First-principles data

Task: estimate the OFR2 result for CdZn3Se3Te (space group Cm).
Answer: ΔH_f -0.62 eV per atom

Task: estimate the TM result for orthorhombic ordered AlAs₀.₆Sb₀.₄ (space group Imm2, #44) (+3% biaxial strain in the (001) plane).
Answer: calculated VBM–CBM gap 0.74 eV

Task: estimate the PBEsol result for cubic ScAu₄Sn (space group F4̄3m, #216).
Answer: mean atomic volume 19.4 Å³/atom

Q: What does rev-vdW-DF2 give for tetragonal Hg₂GeTe₄ (space group I4̄2m, #121)?
A: The mean atomic volume is 35.6 Å³/atom.

Q: What does HSE06+BSE give for MoO3-II (space group P21/m) (+1.5% uniaxial strain along [001], other dimensions held)?
A: The exciton binding energy (lowest direct state) is 1.206 eV, the first bright exciton energy E_X is 2.973 eV and the refractive index at λ = 589 nm from the Bethe–Salpeter equation is 2.437.
Experimentally, unstrained MoO3 (Pnma) has a refractive index of 2.3.

Q: What does PET-OMAD-S (machine-learned potential) give for orthorhombic Nb₃Cu (space group Cmmm, #65)?
A: The mean atomic volume is 16.1 Å³/atom.

Task: estimate the rVV10 result for trigonal ordered Hf₀.₅Zr₀.₅S₀.₇₅Se₁.₂₅ (space group P3m1, #156) (+1.5% biaxial strain in the (0001) plane).
Answer: mean atomic volume 25.3 Å³/atom

Task: estimate the r2SCAN-L result for α-SnS (at 4.5 GPa).
Answer: mean atomic volume 22.7 Å³/atom
As measured, SnS (Pnma) at ambient pressure has a volume of 24.54 Å³/atom (diffraction).

Q: What does PBEsol give for ScZn2Al (space group P4/mmm)?
A: The mean atomic volume is 16.2 Å³/atom.

Q: What does r2SCAN+D4 give for K2NiF4-type Ca₂SiO₄ (+2.4% uniaxial strain along [110], other dimensions held) (remark: without LO-TO splitting)?
A: The highest optical phonon frequency at Γ is 722 cm⁻¹.

Q: What does HSE06 give for trigonal ordered Mg₀.₂₅Cd₀.₇₅Se₀.₇₅Te₀.₂₅ (space group P3m1, #156)?
A: The average electron effective mass is 0.13 m0.

Task: estimate the PET-OMAD-S+D3(BJ) (machine-learned potential) result for rhombohedral ordered Mg₀.₄Hg₀.₆Se₀.₆Te₀.₄ (space group R3m, #160) (+3% biaxial strain in the (0001) plane) (remark: without LO-TO splitting).
Answer: highest optical phonon frequency at Γ 301 cm⁻¹

Task: estimate the r2SCAN+D3(BJ) result for trigonal ordered Ti₀.₂₅Zr₀.₇₅S₀.₂₅Se₁.₇₅ (space group P3m1, #156).
Answer: lowest Γ-point phonon frequency excluding acoustic modes (imaginary reported as negative) 18.45 cm⁻¹

Q: What does TASK give for orthorhombic ordered Sc₀.₄Ga₀.₆N (space group Imm2, #44)?
A: The reciprocal of the direction-averaged inverse hole effective mass is 0.996 m0.

Q: What does PBEsol give for monoclinic RbKAuAs (space group P2₁/m, #11) (remark: without LO-TO splitting)?
A: The highest optical phonon frequency at Γ is 212 cm⁻¹.

Task: estimate the PBEsol+U result for tetragonal TlK₄CuO₂S (space group P4/mmm, #123).
Answer: average electron effective mass 0.45 m0

Q: What does r2SCAN-L give for MoIr (space group Amm2) (remark: doubtful: it includes the strain energy of another functional's geometry)?
A: The ΔH_f is -0.18 eV per atom.

Task: estimate the PET-OMAD-S (machine-learned potential) result for rhombohedral ordered Cd₀.₆Hg₀.₄S₀.₂Te₀.₈ (space group R3m, #160).
Answer: Hill-averaged shear modulus G_H 12.68 GPa, polycrystalline Young's modulus (Hill) 34.57 GPa, C11 62.96 GPa, C12 32.29 GPa, C13 30.05 GPa and C33 67.71 GPa

Task: estimate the r²SCAN result for trigonal In₂AlP₂As (space group P3m1, #156).
Answer: unit-cell edge length a 4.122 Å, c-axis length 10.09 Å, ρ 4.403 g cm⁻³, mean NN distance 2.472 Å, shortest In–neighbor distance in the first coordination shell 2.540 Å and longest In–neighbour distance in the first coordination sphere 2.646 Å

Task: estimate the HSE06+D3 result for orthorhombic AgNCO (space group Cmcm, #63) (+2% biaxial strain in the (100) plane) (remark: doubtful: it relaxed to a cell whose proportions differ from the given one's by over 8%).
Answer: mean atomic volume 15.8 Å³/atom

Task: estimate the LDA (VWN) result for trigonal ordered HgGaS₁.₅Te₀.₅ (space group P3m1, #156) (at 1 GPa).
Answer: electronic DOS in a window of about ±0.2 eV centered on the Fermi energy 0.545 states/eV per atom

Q: What does B3LYP give for tetragonal SiS2 (space group I-42d)?
A: The calculated VBM–CBM gap is 4.69 eV.

Task: estimate the HSEsol result for tetragonal Hf₄IrAg (space group P4/mmm, #123).
Answer: electronic DOS in a window of about ±0.4 eV centered on the Fermi energy 0.406 states/eV per atom

Task: estimate the PBEsol result for In2Al3N5 (space group R3m) (at 20 GPa) (remark: doubtful).
Answer: one-third of the trace of the high-frequency dielectric tensor 5.673 and directionally averaged long-wavelength refractive index 2.382